[r²SCAN] Mn2CoSn (F-43m), -1.2% uniaxial strain along [111]: cell length a = 6.192 Å, D_calc = 8.045 g/cc, avg. NN distance rNN = 2.644 Å, d_min(Sn–first shell) = 2.659 Å, maximum distance from Sn to its first-shell neighbors = 2.689 Å, average strain perpendicular to the loading direction = 0.311 %; vs experiment: unstrained Mn2CoSn (F-43m): a = 6.059 Å (polycrystal, powder XRD)
[r2SCAN+rVV10] SnPb₂O₄ (P1, triclinic): cell length a = 5.064 Å, cell parameter along the b axis = 5.842 Å, lattice parameter c = 8.378 Å, D_calc = 8.053 g/cc, avg. NN distance rNN = 2.104 Å
[r²SCAN] L12 VRh₃, uniaxially strained by +0.75% along [111]: cell length a = 3.780 Å, D_calc = 11.06 g/cc, avg. NN distance rNN = 2.665 Å, d_min(Rh–first shell) = 2.665 Å, maximum distance from Rh to its first-shell neighbors = 2.681 Å, average strain perpendicular to the loading direction = -0.144 %; vs experiment: unstrained VRh3 (L1_2, Pm-3m): a = 3.795 Å
[r²SCAN] Ga₅N₂As₃ (Imm2, orthorhombic): cell length a = 3.677 Å, cell parameter along the b axis = 18.38 Å, lattice parameter c = 5.167 Å, D_calc = 5.720 g/cc, avg. NN distance rNN = 2.122 Å
[r²SCAN] Ga2AlNP2 (I-4m2), -2.4% biaxial strain in the (001) plane: cell length a = 3.561 Å, lattice parameter c = 15.71 Å, D_calc = 4.041 g/cc, avg. NN distance rNN = 2.175 Å, d_min(N–first shell) = 2.052 Å, maximum distance from N to its first-shell neighbors = 2.052 Å
[GGA-PBEsol] Mn₂SnSi (Cmmm, orthorhombic): cell length a = 4.101 Å, cell parameter along the b axis = 4.093 Å, lattice parameter c = 6.299 Å, D_calc = 8.063 g/cc, avg. NN distance rNN = 2.504 Å, average distance between Sn and its 12 nearest neighbours = 2.813 Å
[r²SCAN] Al₃B₃As₄Sb₂ (P3m1, trigonal), +1.5% isotropic strain within the (0001) plane: cell length a = 3.868 Å, lattice parameter c = 18.98 Å, D_calc = 4.434 g/cc, avg. NN distance rNN = 2.299 Å, d_min(Sb–first shell) = 2.270 Å, maximum distance from Sb to its first-shell neighbors = 2.535 Å
[r²SCAN] NaRb₂TlF₆ (R-3, rhombohedral), -0.75% isotropic strain within the (0001) plane: cell length a = 6.183 Å, lattice parameter c = 15.29 Å, D_calc = 5.042 g/cc, avg. NN distance rNN = 2.329 Å, d_min(Na–first shell) = 2.232 Å, maximum distance from Na to its first-shell neighbors = 2.232 Å
[r²SCAN] V8Pt (I4/mmm): cell length a = 8.895 Å, lattice parameter c = 3.044 Å, D_calc = 8.310 g/cc, avg. NN distance rNN = 2.553 Å
[r²SCAN] Al3NAs2 (I-4m2), at 8 GPa: cell length a = 3.665 Å, lattice parameter c = 14.74 Å, D_calc = 4.106 g/cc, avg. NN distance rNN = 2.161 Å, d_min(N–first shell) = 1.983 Å, maximum distance from N to its first-shell neighbors = 1.983 Å
[r²SCAN] Mg5ZnO6 (P4/mmm), +3% biaxial strain in the (001) plane: cell length a = 3.067 Å, lattice parameter c = 12.38 Å, D_calc = 4.032 g/cc, avg. NN distance rNN = 2.059 Å, d_min(Zn–first shell) = 2.085 Å, maximum distance from Zn to its first-shell neighbors = 2.169 Å
[r²SCAN] perovskite Sc₃AlN: cell length a = 4.412 Å, D_calc = 3.400 g/cc, avg. NN distance rNN = 2.389 Å; vs experiment: a = 4.4 Å (cubic)
[r²SCAN] Ga₃NAs₂ (I-4m2, tetragonal), +0.5% isotropic strain within the (001) plane: cell length a = 3.773 Å, lattice parameter c = 15.60 Å, D_calc = 5.578 g/cc, avg. NN distance rNN = 2.252 Å, d_min(Ga–first shell) = 2.111 Å, strain perpendicular to the (001) plane = -0.481 %
[r2SCAN+D3(BJ)] HfTe3 (P21/m): cell length a = 5.897 Å, cell parameter along the b axis = 3.903 Å, lattice parameter c = 10.16 Å, D_calc = 8.047 g/cc, avg. NN distance rNN = 2.894 Å, β (conventional cell) = 97.91 degrees; vs experiment: a = 5.88, b = 3.9, c = 10.063 Å (monoclinic ZrSe3-type, 295 K, powder XRD, on the paper's own axes)
[r²SCAN] MoGeSi (Fdd2, orthorhombic): cell length a = 4.691 Å, cell parameter along the b axis = 8.768 Å, lattice parameter c = 8.293 Å, D_calc = 7.660 g/cc, avg. NN distance rNN = 2.569 Å
[r²SCAN] TaPd₅ (Cmmm, orthorhombic), +0.8% isotropic strain within the (010) plane: cell length a = 3.983 Å, cell parameter along the b axis = 11.52 Å, lattice parameter c = 3.994 Å, D_calc = 12.93 g/cc, avg. NN distance rNN = 2.720 Å, d_min(Ta–first shell) = 2.708 Å
[HSE] Al₇As₅Sb₂ (R3m, rhombohedral), under 6 GPa: cell length a = 4.014 Å, lattice parameter c = 68.97 Å, D_calc = 4.177 g/cc, avg. NN distance rNN = 2.436 Å, d_min(Al–first shell) = 2.403 Å, maximum distance from Al to its first-shell neighbors = 2.587 Å
[HSE] Fr₂Tl₂I₃Br (Pm, monoclinic), uniaxially strained by +2% along [001]: cell length a = 8.985 Å, cell parameter along the b axis = 5.214 Å, lattice parameter c = 9.321 Å, D_calc = 5.299 g/cc, avg. NN distance rNN = 3.610 Å, d_min(Tl–first shell) = 3.539 Å
[r²SCAN] AlB4N5 (R3m), at 20 GPa: cell length a = 2.620 Å, lattice parameter c = 32.33 Å, D_calc = 3.634 g/cc, avg. NN distance rNN = 1.546 Å, d_min(B–first shell) = 1.505 Å, maximum distance from B to its first-shell neighbors = 1.599 Å
[HSE] HfNF (R-3m, rhombohedral): cell length a = 3.621 Å, lattice parameter c = 18.33 Å, D_calc = 10.12 g/cc, avg. NN distance rNN = 2.217 Å
[r2SCAN+rVV10] SnZnS2 (R3m), at 1 GPa: cell length a = 3.797 Å, lattice parameter c = 22.76 Å, D_calc = 4.351 g/cc, avg. NN distance rNN = 2.412 Å, mean bond length between the S site and its 3 nearest neighbours = 2.412 Å
[GGA-PBEsol] β-tin germanium (I4₁/amd, tetragonal) (remark: doubtful: the k-mesh, or the interpolation on it, may be too coarse): cell length a = 5.086 Å, lattice parameter c = 2.845 Å
[r²SCAN] Mg₂SiO₄ (dimagnesium silicate) (Cmc2₁, orthorhombic), -1.2% isotropic strain within the (001) plane: cell length a = 2.731 Å, cell parameter along the b axis = 9.264 Å, lattice parameter c = 9.429 Å, D_calc = 3.917 g/cc, avg. NN distance rNN = 1.841 Å, d_min(Mg–first shell) = 1.988 Å; vs experiment: unstrained Mg2SiO4 (forsterite, Pnma): density 3.2 g/cm³ (specific gravity)
[r²SCAN] Sr₂Au₃Si (Pmm2, orthorhombic): cell length a = 4.153 Å, cell parameter along the b axis = 4.545 Å, lattice parameter c = 7.895 Å, D_calc = 8.852 g/cc, avg. NN distance rNN = 2.784 Å